First-principles data

ordered Cs₀.₅Rb₀.₅ (#225); PBE; volume per atom: 113.9 A^3/atom
Hf₃N₄ (#166); PBE; crystal density: 11.52 g/cm³; E_hull (compound itself excluded from the hull): 73 meV per atom; E_coh per atom: 7.27 eV atom⁻¹ [lab value: Hf3N4 (cubic (c-Hf3N4), I-43d): density = 13.06 g/cm³]
Cu₃YP₂ (#164); r2SCAN; net magnetization: 0.00 μB per atom
HfNiAc₂O₆ (#14); r2SCAN; largest atom-resolved magnetic moment: 1.66 μ_B; magnetization: 0.00 T; ferromagnetic stabilization energy relative to the lowest competing magnetic order: -2 meV per magnetic atom
MnZn₃S₄ (#156); r2SCAN; net magnetization: 0.00 μB per atom
AuKF₂ (#141); r2SCAN; crystal density: 5.77 g/cm³; E_coh per atom: 3.24 eV atom⁻¹
CrBaF₄ (#12); r²SCAN+U; E_f: -3.44 eV atom⁻¹
Bi2SiO5 (Aem2), no spin; r2SCAN; E_f: -1.97 eV atom⁻¹
PtCo₂Mn₅As₂ (#131); r2SCAN; net magnetization: 0.00 μB per atom
huanzalaite (WMgO₄); PBE; volume per atom: 11.3 A^3/atom [lab value: volume = 10.98 Å³/atom (diffraction)]
PdFe₂MgO₆ (#146); r²SCAN+U; volume per atom: 10.3 A^3/atom
AuGdBaSe₃ (#63); r2SCAN; crystal density: 7.39 g/cm³; E_hull (compound itself excluded from the hull): 15 meV per atom; E_coh per atom: 4.58 eV atom⁻¹